Calculated properties

Crystal, Space group, Case, Theory, Remark, Highest-frequency Γ mode without LO–TO splitting [cm⁻¹], experiment
intermetallic FePtNi, I4mm, "biaxial ε_∥ = +0.8%, (110) plane", r²SCAN, without LO-TO splitting, 271, -
Bi₂O₂Se, I4/mmm, +1.2% shear deformation between [100] and [001], PBEsol, without LO-TO splitting, 433, -
Cs2SrF4, I4/mmm, +0.5% biaxial strain in the (001) plane, PBEsol, without LO-TO splitting, 348, -
intermetallic Sc₂Ag₃, I4/mmm, 2.5 GPa, PET-OMat-S (machine-learned potential), without LO-TO splitting, 218, -
Al₃GaP₃Sb, Cm, under uniaxial strain of -1% in the [010] direction, r²SCAN, without LO-TO splitting, 424, -
Cu₃S₄Sb, P4̄3m, -, optB88-vdW, without LO-TO splitting, 288, "Cu3S4Sb (I-42m): highest zone-centre phonon = 340 cm⁻¹ (nanostructure, micro-Raman)"
intermetallic NbWMo₂, P4/mmm, -, r²SCAN, without LO-TO splitting, 273, -
intermetallic MgPd₂Ag, P4/mmm, -, SevenNet-0 (machine-learned potential), doubtful: it relaxed to a cell whose proportions differ from the given one's by over 8%; without LO-TO splitting, 232, -